Simulation summary

Au2PtSnO4 [P-3m1] was studied in GGA-PBE, where its volume equals 15.5 Å³ per atom.
LaBi3 [Pm-3m] was studied in GGA-PBE (remark: without LO-TO splitting), where its highest zone-center phonon equals 93 cm⁻¹.
InLiO [P-42m] was studied in r²SCAN, where its density of states within about 0.4 eV of the Fermi level equals 0.267 states/eV per atom.
Ga₃AlO₆ [Cm] (under biaxial strain of -0.5% in the (010) plane) was studied in HSE06@PBE, where its calculated smallest direct gap equals 4.573 eV. As measured, Al0.5Ga1.5O3 (alloy, monoclinic beta, C2/m) has a band gap of 5.15 eV (film, XPS energy loss onset).
Within SCAN, MgZnSe2 [P3m1] (P3m1 order with 12% unlike pairs) (remark: doubtful: it includes the strain energy of another functional's geometry) is found to have an energy relative to the P3m1 order with 25% unlike pairs of -1.925 meV/atom.
Within GGA-PBEsol, B2NP [P3m1] (remark: doubtful) is found to have an elastic constant C12 of 92.15 GPa.
Within GGA-PBEsol, Ag₅Bi₃Sb₄ [Pmm2] is found to have a formation energy of 0.12 eV per atom.
Within GGA-PBEsol, HfGeSi₂O₈ [C2] is found to have a mean distance from the Hf site to its 4 nearest neighbours of 1.928 Å.
Within GGA-PBE, WGePt [Amm2] is found to have a formation energy of 0.06 eV per atom.
SnSiO₄ [Cmmm] was studied in vdW-DF-cx, where its volume equals 10.2 Å³ per atom.
Within rev-vdW-DF2, Ga₃B₃N₄P₂ [P3m1] (in the unit cell of Al₃B₃N₄P₂) is found to have a mean distance to the nearest neighbour of 1.865 Å and a mean distance from the Ga site to its first shell of neighbours of 1.813 Å.
SeSnO₄ [Cmmm] was studied in GGA-PBEsol, where its volume equals 12.0 Å³ per atom.